Simulation summary

DFT (PBE) gives AuCu3-type YIn3 in Pm-3m a B_0 of 56 GPa. SevenNet-l3i5+D3(BJ) (machine-learned potential) gives ZnTlAlO4 in R3m a B_0 of 151 GPa. DFT (PBEsol) gives Ge3N4 in I-43d (remark: doubtful) a B_0 of 189 GPa. Measurements on Ge3N4 (Fd-3m) find a bulk modulus of 295 GPa (powder, high-pressure equation of state). PET-OMat-S (machine-learned potential) gives Mg4As2Te in P-6m2 a B_0 of 36 GPa.